AsNO in Cc by MACE-MPA-0 (machine-learned potential) → K$_{0}$ 26 GPa
CoCu$_{3}$Sn$_{4}$ in P-3m1, #164 by DFT (PBEsol) → frequency of the lowest Γ-point optical mode (negative values denote imaginary frequencies) 72.52 cm-1
Ca$_{4}$Co$_{3}$Ir$_{3}$Pb$_{2}$ in R-3m, #166 by DFT-LDA → magnetic moment per atom 0.30 μB/atom
LaCoGe in P4/nmm, #129 by MACE-MPA-0 (machine-learned potential) → volume per atom 20.9 A^3/atom [expt.: volume = 20.60 Å³/atom (diffraction)]
RePt$_{3}$ in P6$_{3}$/mmc, #194 by HSE06 hybrid DFT (remark: doubtful) → density of states within about 0.2 eV of the Fermi energy 0.559 states/eV per atom
LaCoGaSi in Cmcm by r2SCAN meta-GGA → density of states within about 0.2 eV of the Fermi energy 0.801 states/eV per atom
Ta3W6Mo2 in C2/m by TM → density of states within about 0.4 eV of the Fermi energy 0.442 states/eV per atom
Mo$_{4}$NiGaC$_{2}$ in P-6m2, #187 by SevenNet-0 (machine-learned potential) → K$_{0}$ 215 GPa